First-principles data

orthorhombic Zr2SiGe in Immm, no. 71 by PET-OMAD-S (machine-learned potential) → ΔEf -0.6 eV atom⁻¹
tetragonal Rh3PtNi2Al6 in P4mm, no. 99 by PBEsol → volume per atom 13 Å³/atom
tetragonal Ca6As2Cl3Br3 in P-4m2, no. 115 by PET-OMAD-S (machine-learned potential) → lowest ω_opt(Γ) (< 0 if imaginary) 33.89 cm^-1
Nowotny–Juza lithium zinc nitride, +1.6% equibiaxial strain in (110), other strain components zero by GW (G0W0 from PBE) → computed Eg 1.2 eV [experimental value: unstrained LiZnN (F-43m): band gap 1.91 eV (at an unstated temperature)]
monoclinic Te11Se in C2, no. 5, biaxially strained by +2% in the (001) plane by PBEsol → average in-plane normal stress (+ tensile, − compressive) 1.248 GPa
hexagonal Zr2CO in P63/mmc, no. 194 by SevenNet-0 (machine-learned potential) → volume per atom 13 Å³/atom
monoclinic Au3CuSn4 in P2/m, no. 10 by PET-OMat-S (machine-learned potential) → bulk modulus B0 71 GPa
rhombohedral Ge5SSe4 in R-3m, no. 166 by PET-OMat-S (machine-learned potential) → elastic stiffness coefficient c44 50.19 GPa
h-scandium(III) nitride by PET-MAD-S 1.6 (machine-learned potential) → volume per atom 13 Å³/atom [experimental value: ScN (Fm-3m): volume 10.94 Å³/atom (diffraction)]
monoclinic La2NiSnO6 in P21/c, no. 14 by PBE → net magnetization 0.2 Bohr magnetons per atom
trigonal Cr5FeSe3Te3 in P3m1, no. 156, biaxially strained by -1.5% in the (0001) plane by PBEsol → unit-cell parameter a 3.780 Å, lattice parameter c 17.57 Å, calculated density 7.145 g/cm³, nearest-neighbor distance averaged over all atoms 2.594 Å, smallest first-neighbour distance of selenium 2.471 Å, maximum distance from Se to its first-shell neighbors 2.610 Å
tetragonal SrCaZr2O6 in P4/mmm, no. 123 by PBE → ΔEf -3.2 eV atom⁻¹